## AcOsH5 (space group Cmcm, No. 63)
r²SCAN results
EFG tensor eigenvalue Vzz for Os: 47.4 ×10²¹ V/m²
Os quadrupolar asymmetry parameter ηQ: 0.06
Os quadrupolar coupling magnitude: 985 MHz
highest pure quadrupole resonance frequency of osmium: 493 MHz

## SrMoO4 (strontium molybdate) (space group P21/c, No. 14), O-site vacancy (V_O), on the 4e position, fractional coordinates 0.12, 0.65, 0.61
HSE06 results
ε(1−/2−) − Ev: 5.49 eV
Ec − ε(1−/2−): 0.25 eV

## Cs2In3Cl5 (space group C2/m, No. 12)
r2SCAN+rVV10 shifted to the HSE06 gap results
optical absorption edge at 10 μm⁻¹ (direct transitions only): 2.90 eV

## BiCuP2Se6 (space group R-3, No. 148)
r2SCAN + spin-orbit coupling results
remark: The undoped crystal's own electrons and holes change the coefficient by 10 μV/K or more up to 10¹⁸ per cm³ at 900 K, and the second set's often at heavier doping and lower temperature too. Those values hang on the gap, and on giving electrons and holes the same relaxation time. r2SCAN usually makes a gap too narrow
intrinsic Seebeck coefficient along the a axis at 600 K: -568 μV/K
thermopower S (undoped, c direction, 600 K): 375 μV/K

## lithium niobate-type zinc metagermanate, Zn self-interstitial (Zn_i), growth conditions giving the lowest defect formation energy
r2SCAN with HSE06 band edges results
remark: further charges may be stable
E_f(q = +2, EF = E_VBM): -2.30 eV

## Sr2BN2Br (space group R-3m, No. 166), 600 K
r²SCAN results
lattice thermal conductivity along the a axis: 3.4 W/mK
lattice thermal conductivity κl in the b direction: 3.4 W/mK
c-axis lattice thermal conductivity: 1.7 W/mK

## film of hexagonal SrPd5 (0001) on monoclinic Al2Ge2O7 (11-1)
r2SCAN+rVV10 results
interface dipole: -1.82 eV

## RaIrCl6 (space group C2/c, No. 15)
r2SCAN+rVV10 results
calculated fundamental gap including spin–orbit effects: 0.45 eV

## VF3 (vanadium(III) fluoride) (space group C2/c, No. 15)
HSE06 results
magnitude of the largest V magnetic moment within atomic spheres: 1.54 μ_B

## Y3MgCuAu2In2 (space group Amm2, No. 38), Au-197 Mossbauer data
r²SCAN results
quadrupole splitting ΔEQ of Au: 2.26 mm/s
EFG tensor eigenvalue Vzz for Au: 20.4 ×10²¹ V/m²
Au quadrupolar asymmetry parameter ηQ: 0.53

## Ag2RhF8 (space group C2/m, No. 12)
r2SCAN shifted to the HSE06 gap results
absorption coefficient at 589 nm from direct transitions: 41 per μm

## CuP2 (space group P21/c), on the r2SCAN structure
G₀W₀@HSE06 results
calculated band gap: 1.62 eV
expt.: band gap = 1.55 eV (optical absorption edge at room temperature)

## Ca3Mg2Cu2Sb4 (space group P-3m1)
GW (G₀W₀@r2SCAN) results
calculated band gap: 0.83 eV

## YPt2Al9 (space group I41/amd, No. 141)
r²SCAN results
EFG tensor eigenvalue Vzz for Pt: 11.9 ×10²¹ V/m²
Pt quadrupolar asymmetry parameter ηQ: 0.04

## hcp dysprosium (space group P63/mmc, No. 194)
r2SCAN+D4 results
remark: 4f moments left out
net magnetization: 0.59 Bohr magnetons per atom
expt.: saturation moment per atom = 10.2 μB (0 K)

## Ruddlesden-Popper Sr3Fe2O6
r²SCAN results
minimum spin-wave velocity: 0.41 km s⁻¹